First-principles data

When AlBNSb (P6̄m2) is calculated with PBE+D3(BJ) (remark: doubtful), the lattice constant c is 6.134 Å.

When Al₂Ga₃PSb₄ (Cm) is calculated with DFT (PBE), the density is 4.626 g/cm³, the mean distance to the nearest neighbour is 2.572 Å, the lattice constant a is 22.34 Å, the lattice constant b is 4.303 Å, the lattice constant c is 6.060 Å and the β of the conventional cell is 105.7 °.

When Bi₄S₄I₃Cl (Pm) is calculated with PBE+D3(BJ), the electron effective mass is 0.37 electron masses.

We ran rVV10 on Br substituting for S (site 4 of 4) in WMo3S8 (P-6m2) (1 in 24) (remark: doubtful) and found that its net spin moment of the cell is 0.257 μB and its largest spin moment on one atom is 0.036 μB.

We ran DFT-LDA on a sheet of As2Se3 and found that its ionization energy is 5.17 eV.

When Al₃Ga₄PAs₆ (R3m) is calculated with DFT (PBEsol), the shear modulus (Hill average) is 42.45 GPa, the Young's modulus (Hill average) is 106.5 GPa, the elastic constant C11 is 136.6 GPa and the elastic constant C12 is 44.10 GPa.

When the (100) surface of SrZnPF (P4/nmm) (8.1 Å film) is calculated with PET-OMat-S (machine-learned potential), the surface energy is 0.66 J/m².

We ran DFT (PBE) on the (001) facet of WCoP (Pnma) (10.1 Å film) and found that its work function is 4.33 eV.

When a thin film exposing the (110) face of Ni₂Ta (about 11 Å thick, with Fe for the outermost Ni) is calculated with DFT (PBE), the mean distance to the nearest neighbour is 2.558 Å, the height between the outermost atoms is 9.027 Å and the distance from a replaced site to the nearest atom of the rest of the film is 2.537 Å.

When the neutral nitrogen vacancy (V_N) (next to 2 Al, 3 Sc and 1 Y) in AlSc₂Y₂N₅ (Cm) (30-atom cell) is calculated with DFT (PBE), the calculated widest gap near the Fermi level is 0.586 eV and the calculated gap between filled and empty levels is 0.000 eV.

We ran DFT (PBEsol) on antimony at the germanium position (Sb_Ge) (next to 1 Ge and 3 Sn) in SnSiGe₂ (P3m1) (1 in 18) and found that its density of states within about 0.4 eV of the Fermi level is 0.166 states/eV per atom.

We ran DFT (PBE) on the (100) facet of Cu₂NiCo₃ (C2/m) (4.1 Å film) and found that its density of states within about 0.2 eV of the Fermi level is 1.312 states/eV per atom, its spin polarisation near the Fermi level is -77.89 % and its largest spin moment on one atom is 1.876 μB.

When the (100) facet of Zn₂HgS₂Se (Imm2) (3.9 Å film) is calculated with PET-OMAD-S (machine-learned potential), the surface energy is 0.30 J/m².

When In₃P₂As (I4̄m2) is calculated with PET-OMAD-S (machine-learned potential), the elastic constant C44 is 39.01 GPa, the Poisson's ratio (Hill average) is 0.295, the longitudinal speed of sound in a polycrystal is 4.451 km/s, the transverse speed of sound in a polycrystal is 2.398 km/s and the elastic Debye temperature is 267.9 K.

When the (112̄0) facet of wurtzite CdS (P6₃mc) (10.3 Å film) is calculated with HSE06@PBE, the electron affinity is 4.05 eV. In experiments on CdS (P63mc), the electron affinity is 4.8 eV (single crystal, photoemission).

When the neutral lithium interstitial (Liᵢ) in rhombohedral graphite (C) (under -0.75% of biaxial strain in the (0001) plane, 32-atom cell, from the pure elements) is calculated with MACE-MPA-0 (machine-learned potential) (remark: doubtful: it includes the strain energy of another functional's geometry), the formation energy is 0.16 eV.

We ran r2SCAN meta-GGA on Cr₃LiO₈ (Pnnm) (remark: not the ground state) and found that its largest spin moment on one atom is 2.302 μB.

We ran PET-OMat-S (machine-learned potential) on NiPdFeMn (Pmm2) and found that its formation energy is -0.05 eV per atom.

We ran DFT (PBEsol) on Ga₂AlLuO₆ (Cm) (remark: doubtful: it includes the strain energy of another functional's geometry) and found that its energy of mixing from LuGa3O6 and LuAl3O6 in the Cm structure is 16.01 meV/atom.

We ran r2SCAN meta-GGA on a neutral Si vacancy (site 3 of 4) in GeSi4C (P3m1) (24-atom cell, from the pure elements) and found that its formation energy is 2.54 eV.

When Ni₂YSi₂ (I4/mmm) is calculated with DFT (PBE), the volume is 15.1 Å³ per atom. Experimentally, Ni2YSi2 (I4/mmm) has a volume of 14.97 Å³/atom (diffraction).

When 6H-SiC (P6₃mc) is calculated with GLLB-SC, the calculated widest gap near the Fermi level is 3.376 eV and the calculated gap between filled and empty levels is 3.376 eV. In the lab, it shows a band gap of 3.0 eV (6H, 300 K).

When the (112̄0) facet of AlCo₂Si₂ (P3̄m1) (7.8 Å film) is calculated with DFT (PBE) (remark: doubtful: it includes the strain energy of another functional's geometry), the surface energy is 1.71 J/m².

We ran WC on the (112̄0) facet of CuPt-ordered In₂AsSb (8.9 Å film) and found that its surface energy is 0.45 J/m².